Simulation summary

crystal; space group; case; functional; remark; result; measured
wurtzite-derived Zn2PN3; -; [100] axis strained uniaxially by -2.4%; HSE06; -; calculated band gap Eg 4.2 eV; unstrained Zn2PN3 (Cmc21): band gap 4.2 eV (powder, N K-edge X-ray emission and absorption spectroscopy)
MnGaNO; Pca2_1, no. 29; in the unit cell of ZnGaNO; r2SCAN; -; "largest atomic spin magnetic moment 4.421 Bohr magnetons; median optical excitation energy 7.544 eV"; -
NaBiS2; R3m, no. 160; -; TM; -; E_form -0.8 eV per atom; -
C16H12N8Se2; P-1; at 4.5 GPa; LDA; doubtful; conduction-band effective mass 3.51 m0; -
Bi8O8Te3S; P4/mmm, no. 123; -; HSE06; -; calculated band gap Eg 0.2 eV; -
K2NaGeOF5; I4mm, no. 107; +0.75% isotropic strain within the (110) plane; MACE-MPA-0+D3(BJ) (machine-learned potential); -; volume per atom 15 Å^3/atom; -
SiHBr3; P6_3, no. 173; -; PET-OMAD-S+D3(BJ) (machine-learned potential); "doubtful: it relaxed to a cell whose proportions differ from the given one's by over 8%; without LO-TO splitting"; maximum zone-center phonon frequency (no LO-TO splitting) 2227 cm⁻¹; -
Cu2SnSiCl12; P-1; -; HSE06; -; calculated band gap Eg 2.1 eV; -